First-principles data

formula	space group	system	functional	remark	result	lab value
VP4	C2/c	+0.5% biaxial strain in the (100) plane	DFT-r2SCAN	-	longest V bond length in the first coordination shell 2.429 Å; relative change in the (100) interplanar spacing -0.233 %	-
La₂NBr₂	P3̄m1	-	MACE-MPA-0 (machine-learned potential)	doubtful: it includes the strain energy of another functional's geometry	ΔEf -1.8 eV per atom	-
Zn5SeTe4	I-4	-	DFT-r2SCAN	-	ΔEf -0.6 eV per atom	-
TaNb2CN2	P-3m1	-	DFT-PBEsol	-	DOS within ~0.2 eV of EF 0.421 states/eV per atom	-
B₂SbAs	Cm	-	DFT-HSE06	doubtful	conduction-band effective mass 0.29 m₀	-
HgPbMn₂Te₄	C2/m	same cell size and shape as HgPbZn₂Te₄	DFT-PBEsol	-	DOS within ~0.2 eV of EF 0.393 states/eV per atom; spin polarisation of the electronic states near the Fermi level 49.21 %; largest local magnetic moment (spin contribution) 3.763 Bohr magnetons	-
CsAcSe2	P63/mmc	on the lattice of CsAcTe2	DFT-PBEsol	-	calculated bandgap 2.2 eV	-
Li2HgSiSSe3	Cm	-	DFT-PBEsol	-	bulk modulus 39 GPa	-
MgZnO₂	Pmmn	-	DFT-r2SCAN	-	volume 10 Å3/atom	-
In₅AsSb₄	I4̄	-	LAK	-	ΔEf -0.4 eV per atom	-
Ca₂NiPdO₆	R3̄	R3̄-ordered, unlike-pair fraction 100%	PBEsol+U	-	conduction-band effective mass 3.98 m₀	-
FeSi₅	I4/mcm	-	DFT-PBEsol	-	DOS within ~0.4 eV of EF 0.495 states/eV per atom; Hill-averaged shear modulus GH 52.47 GPa; isotropic Young's modulus in the Voigt–Reuss–Hill (VRH) scheme 140.7 GPa; C11 270.2 GPa; C12 80.29 GPa; C13 72.28 GPa	-
r-BN	-	-	GFN1-xTB (tight binding)	-	volume 9 Å3/atom	BN (F-43m): volume = 5.91 Å³/atom (diffraction)
TiPd₂	I4/mmm	uniaxially strained by +1.5% along [100]	DFT (LDA)	-	calculated bandgap 0.0 eV	-
CS2	P42/mnm	-	rVV10	-	volume 26 Å3/atom	-
LaPd2Al2	P4/nmm	+1.5% biaxial strain in the (001) plane	optPBE-vdW	doubtful	DOS within ~0.2 eV of EF 0.663 states/eV per atom	-
GeBi₂Sb₂Te₇	P3̄m1	-	DFT-HSE06	-	calculated bandgap 0.7 eV	-
InYGa	P6̄2m	-	DFT-PBEsol	-	volume 22 Å3/atom	-
MnNi₅Cu₆	Immm	under 6 GPa pressure	DFT-PBEsol	-	DOS within ~0.4 eV of EF 0.984 states/eV per atom; spin polarisation of the electronic states near the Fermi level -13.15 %; largest local magnetic moment (spin contribution) 3.303 Bohr magnetons	-
Pu₂O₃	P3̄m1	-	DFT-r2SCAN	-	largest local magnetic moment (spin contribution) 4.328 Bohr magnetons	ordered moment = 0.6 μB (for Pu, below 19 K, by neutron diffraction, on a polycrystal)
ZrAgAl	Imma	-	PET-MAD-S 1.6 (machine-learned potential)	-	bulk modulus 110 GPa	-
Bi₃InS₆	R3̄m	R3̄m-ordered, unlike-pair fraction 0%	rev-vdW-DF2	-	calculated bandgap 0.2 eV	-
C26H34N4	P-1	at 1 GPa	rVV10	doubtful: the cell isn't fully relaxed	volume 7 Å3/atom	C26H34N4 (P-1) at ambient pressure: volume = 8.30 Å³/atom (173 K, diffraction)
LaMn2SiN	Cmcm	+1.5% uniaxial strain along [100]	DFT-r2SCAN	-	length of lattice vector a 3.932 Å; b-axis length 11.37 Å; cell length c 7.230 Å; density 5.978 g/cc; average distance from each atom to its closest neighbor 2.200 Å; smallest first-neighbour distance of nitrogen 1.920 Å	-
TaTiIr₁₀	Pmmm	+1% (001) biaxial strain	DFT-PBEsol	-	DOS within ~0.4 eV of EF 0.757 states/eV per atom; total energy per atom referenced to zero strain 4.863 meV atom⁻¹; direction-averaged in-plane stress σip (positive for tension) 5.698 GPa	-
LiGeBiSe₃	Cm	-	PET-MAD-S 1.6 (machine-learned potential)	-	volume 24 Å3/atom	-
YBa₂Ag₃O₆	P4/mmm	under 8 GPa pressure	DFT-r2SCAN	-	length of lattice vector a 4.002 Å; cell length c 11.84 Å; density 6.859 g/cc; average distance from each atom to its closest neighbor 2.177 Å; smallest first-neighbour distance of silver 1.979 Å; longest Ag bond length in the first coordination shell 2.006 Å	-
Cd₂Zn₄S₂TeSe₃	Cm	uniaxial strain ∥ [001]: +2%, transverse dimensions constant	DFT-r2SCAN	-	conduction-band effective mass 0.13 m₀	-
Hf₃NbC₂Si₂	P3m1	-	DFT (LDA)	-	DOS within ~0.4 eV of EF 0.408 states/eV per atom	-
NaCrSe2	P-3m1	-	DFT (LDA)	-	ΔEf -0.8 eV per atom	-
Y₂TaN₃O	Immm	under 15 GPa pressure	DFT-HSE06	-	calculated smallest direct gap 1.049 eV	-
VPd₂Au	R3̄m	-	PET-MAD-S 1.6 (machine-learned potential)	-	volume 15 Å3/atom	-